Calculated properties

When carbonyl sulfide in R3m is calculated with HSE06+D3, the volume is 23 Å³/atom.
When Ga4PAs3 in P3m1 is calculated with PET-OMat-S (machine-learned potential), the mean lattice thermal conductivity at 300 K is 25.46 W/(m K), the lattice thermal conductivity across the c axis at 300 K is 27.68 W/(m K), the lattice thermal conductivity along the c axis at 300 K is 21.03 W/(m K) and the mean lattice thermal conductivity at 300 K with a single isotope of each element is 25.94 W/(m K).
We ran r2SCAN on rock-salt titanium carbide (+2% uniaxial strain along [111]) and found that its volume is 10 Å³/atom. In experiments on unstrained TiC (Fm-3m), the volume is 10.13 Å³/atom (diffraction).
We ran PBEsol on GeSi6C in R3m (at 15 GPa) (remark: without LO-TO splitting) and found that its highest zone-center phonon frequency is 801 cm-1.
We ran HSE06 on Ti6Cd2Cu in Fmmm and found that its formation energy is -0.1 eV/atom.
We ran HSE06 on Al3NP2 in Imm2 and found that its volume is 16 Å³/atom.
When SrPbF6 in R-3 is calculated with HSE06, the theoretical band gap is 5.0 eV.
When VMoCu2Al2 in P4mm is calculated with PET-MAD-S 1.6 (machine-learned potential), the volume is 14 Å³/atom.
When K2YBiSe4 in P2/m is calculated with HSE06 (remark: doubtful), the hole mass (harmonic mean over directions) is 0.930 m_e.
When TiSnPtS6 in P3m1 (on the lattice of HfSnPtS6) is calculated with optB88-vdW, the theoretical band gap is 0.2 eV.
We ran PET-OMat-S+D3(BJ) (machine-learned potential) on Ga5PAs3Sb in R3m and found that its volume is 23 Å³/atom.
We ran PBEsol on Ru2AlP in P4/mmm and found that its formation energy is -0.6 eV/atom.
When YPdAu4 in R3m is calculated with HSE06 (remark: without LO-TO splitting), the highest zone-center phonon frequency is 248 cm-1.
When Ca2PtZn in Amm2 is calculated with PET-OMAD-S (machine-learned potential), the volume is 24 Å³/atom.
We ran HSE06+BSE on double perovskite Ba2YSbO6 in Fm-3m and found that its refractive index at 589 nm with excitons is 2.079.
When Nb3Ru in Fm-3m (at 10 GPa) is calculated with AM05 (remark: without LO-TO splitting), the highest zone-center phonon frequency is 255 cm-1.
We ran r2SCAN on KTaO2 in P6_3/mmc and found that its volume is 13 Å³/atom.
We ran PBE0 on HZO in Cmmm (+1.5% biaxial strain in the (100) plane) and found that its theoretical smallest direct gap is 5.972 eV.
When beryllium telluride in Fm-3m is calculated with HSE06 (remark: doubtful: it includes the strain energy of another functional's geometry), the energy relative to the zinc blende structure is 582.7 meV/atom.
We ran PBEsol on CsKRb2Li4Te4 in I4mm and found that its mean electron effective mass is 0.23 m_e.
When BaAuSn in P63/mmc is calculated with r2SCAN, the resistivity times mean free path, ρλ (along c) is 66.74 10⁻¹⁶ Ω m².
We ran PET-OMat-S+D3(BJ) (machine-learned potential) on CuCNTe in R3m and found that its bulk modulus is 43 GPa.
When Zr2MoRh in P4/mmm is calculated with r2SCAN, the formation energy is -0.5 eV/atom.
We ran MS0 on Li2AlF5 in P4/mmm and found that its formation energy is -3.0 eV/atom.